How well do first-principles methods describe K2Ca4USi4O16 (P-1)?

Volume: calculated: DFT-r2SCAN 14.49 Å³/atom | measured: 14.45 Å³/atom (296 K, diffraction)